First-principles data

* monoclinic Lu2Si2O7 [C2/m]: r2SCAN, fully quasi-harmonic mean linear thermal expansion at 300 K in the full quasi-harmonic approximation by r2SCAN 2.1 10⁻⁶/K [measured: linear thermal expansion coefficient 5.4 10⁻⁶/K (polycrystal, 295 to 1523 K, dilatometry up to 1250 °C)]
* triclinic MnScSb2O6 [P1]: r2SCAN+rVV10 (remark: the magnetic order is undecided) net magnetic moment 0.40 μB per atom
* orthorhombic RbMnCoH6 [Imma]: r²SCAN largest atomic moment 3.40 μB, magnetisation 0.66 T, size of the spin polarisation at Fermi level 100 %, lead of parallel spins over the best other order 27 meV per magnetic atom
* tetragonal CsNaH2 [P4/nmm]: r2SCAN+rVV10 formation energy -0.30 eV per atom